Computed values

v2-sregTM gives an orthorhombic YPt2Si(100) slab in Pnma, no. 62 (t_film = 3.6 Å) (remark: doubtful) a density of states within about 0.2 eV of the Fermi level of 0.586 states/eV per atom.
hybrid DFT (HSE06) predicts that hexagonal La3NiAlS7 in P6_3, no. 173 (remark: not the ground state) has a calculated widest gap near the Fermi level of 2.655 eV, a calculated gap between filled and empty levels of 2.655 eV and a largest spin moment on one atom of 1.511 μB.
PET-OMat-S (machine-learned potential) predicts that monoclinic In5GeSe2S2 in C2/m, no. 12 has a volume of 24 Å³/atom.
DFT (r2SCAN) gives the P_Te defect in monoclinic Ag2SnSe2Te in Cm, no. 8 (substituted fraction x = 1/6) a substitution energy of 0.7 eV.
TM gives the neutral Mo_W defect (next to 4 Mo and 4 W) in cubic TaW2Mo in F-43m, no. 216 (32-atom host supercell) a density of states within about 0.4 eV of the Fermi level of 0.456 states/eV per atom.
optB88-vdW gives monoclinic ZrSi2 in C2/c, no. 15 a density of states within about 0.4 eV of the Fermi level of 0.274 states/eV per atom.
PBEsol+DMFT predicts that tetragonal MgPt2Ni in P4/mmm, no. 123 has a largest lasting moment of a d shell in the paramagnet of 0.421 μB and a largest instantaneous moment of a d shell of 1.033 μB.
optB88-vdW gives the neutral V_Al defect in rhombohedral LaAu4ZnAl2 in R-3m, no. 166 (32-atom supercell, elemental reference states) (remark: doubtful: it includes the strain energy of another functional's geometry) a defect formation energy of 1.4 eV.
DFT-PBEsol gives the Y_Sr defect (site 1 of 2) in α-SrSiO3 (substituted fraction x = 1/6) a substitution energy of 1.6 eV.
DFT (r2SCAN) gives the S_N defect (site 2 of 3) in triclinic Ca2MoN3 in P-1, no. 2 (substituted fraction x = 1/18) a calculated widest gap near the Fermi level of 0.890 eV and a calculated gap between filled and empty levels of 0.000 eV.
SCAN+rVV10 predicts that a sheet of PdSeICl in P-1 (1 layer) has an electron affinity of 4.7 eV.
HISS gives a tetragonal Tl2ZnF4(100) slab in I4/mmm, no. 139 (t_film = 8.2 Å) a calculated band gap of 5.5 eV.
DFT (r2SCAN) gives the Mn_Zn defect in orthorhombic Cd3ZnS3Se in Amm2, no. 38 (substituted fraction x = 1/4) a lattice constant a of 4.113 Å, a lattice constant b of 8.257 Å, a lattice constant c of 11.68 Å, a mean distance from the doped site to its 4 nearest neighbours of 2.475 Å and a change in volume per atom of 0.654 %.
SOGGA gives tetragonal HfTi2Al4 in I4/mmm, no. 139 an energy of formation of -0.4 eV/atom.
OFR2 predicts that the Pd_Cu defect (site 2 of 2) in tetragonal Cu3Al in I4/mmm, no. 139 (16.7% Pd doping) has a density of states within about 0.4 eV of the Fermi level of 0.317 states/eV per atom.
r²SCAN+SOC gives the Hf_Ti defect (site 1 of 2) in D024 TiPd3 (substituted fraction x = 1/12) a density of states within about 0.4 eV of the Fermi level of 0.442 states/eV per atom.
DFT-PBEsol predicts that Mg2Cd3Te5 in R3m has a volume of 34 Å³/atom.
hybrid DFT (HSE06) gives tetragonal CaGeO3 in I4/mcm, no. 140 a density of 5.162 g/cm³, a mean distance to the nearest neighbour of 1.990 Å, a lattice constant a of 5.215 Å, a lattice constant c of 7.604 Å and a mean distance from Ge to its 6 nearest neighbours of 1.887 Å. In the lab, CaGeO3 (perovskite, Pnma) shows a density of 5.17 g/cm³.
PET-OMAD-S+D3(BJ) (machine-learned potential) gives hexagonal-diamond Ge a volume of 22 Å³/atom. Experimentally, Ge (Fd-3m) has a volume of 22.64 Å³/atom (298 K, diffraction).
DFT-PBEsol predicts that the (110) surface of CaMgAu2 in P4/mmm (7.2 Å film) has a work function of 3.4 eV.
DFT-PBEsol predicts that monoclinic Zr6MoAg in C2/m, no. 12 (remark: doubtful: it relaxed to a cell whose proportions differ from the given one's by over 8%) has a bulk modulus of 115 GPa.
hybrid DFT (HSE06) gives triclinic Pb4Sn2Mg2Te7S in P1, no. 1 a mean distance from S to its 6 nearest neighbours of 2.987 Å.
DFT (r2SCAN) predicts that rhombohedral VCl3 in R-3, no. 148 has a largest spin moment on one atom of 1.863 μB.
hybrid DFT (HSE06) predicts that the As_N defect (site 2 of 3) in trigonal ScIn5N6 in P31m, no. 157 (substituted fraction x = 1/18) has a calculated widest gap near the Fermi level of 1.224 eV and a calculated gap between filled and empty levels of 1.224 eV.